Experimentally, Zr (Im-3m) has a volume of 23.72 Å³/atom (diffraction). r2SCAN gives ω-Zr (P6/mmm, no. 191) a volume of 23.1 Å³ per atom.
rev-vdW-DF2 gives C1 I2 Y2 (P-3c1, no. 165) a volume of 27.4 Å³ per atom.